| Formula | Space group | Case | Method | Remark | Result | experiment |
|---|---|---|---|---|---|---|
| orthorhombic MnPtPd2Co4 | Pmmm | - | MACE-MPA-0 (machine-learned potential) | without LO-TO splitting | top optical phonon 216 cm-1 | - |
| rhombohedral NiSnS3 | R3m | - | r²SCAN+rVV10 | - | density of states within about 0.2 eV of the Fermi level 0.464 states/eV per atom | - |
| orthorhombic FeCoB2 | Amm2 | +2% uniaxial strain along [100] | SevenNet-0 (machine-learned potential) | - | volume 8 Å³/atom | - |
| tetragonal Sr2ZrHfO6 | P4/mmm | - | HSE06 | - | computed smallest direct gap 5.080 eV | - |
| monoclinic NaLiAg2In4S8 | C2 | +4.5% biaxial strain in the (001) plane | r2SCAN | - | volume 26 Å³/atom | - |
| tetragonal Ni2PtCuAl2 | P-4m2 | at 10 GPa | PET-OMat-S (machine-learned potential) | - | volume 14 Å³/atom | - |
| monoclinic ScCu2InO4 | P2/m | - | MACE-MPA-0 (machine-learned potential) | without LO-TO splitting | top optical phonon 620 cm-1 | - |
| MnFeAlO4 | Pnma | - | PBE+U | - | largest spin moment on one atom 4.580 μB | - |
| WSSe | - | sheet, +3% uniaxial strain in its plane, at right angles to a shortest lattice vector | PET-OMat-S (machine-learned potential) | without LO-TO splitting | top optical phonon 394 cm-1 | - |
| trigonal ScBP2 | P-3m1 | +0.75% uniaxial strain along [0001] | PBE+D3(BJ) | - | density of states within about 0.2 eV of the Fermi level 0.473 states/eV per atom; energy relative to the unstrained cell 0.683 meV/atom; uniaxial stress, positive in tension 1.941 GPa | - |
| trigonal PtS2 | P-3m1 | -1.6% uniaxial strain along [1-100] | LDA | - | volume 16 Å³/atom | unstrained PtS2 (P-3m1): volume 18.26 Å³/atom (diffraction) |
| Mo4SSe7 | Pm | +1.2% uniaxial strain along [100] | rev-vdW-DF2 | - | hole mass (harmonic mean over directions) 0.925 m_e; energy relative to the unstrained cell 1.479 meV/atom; uniaxial stress, positive in tension 1.877 GPa | - |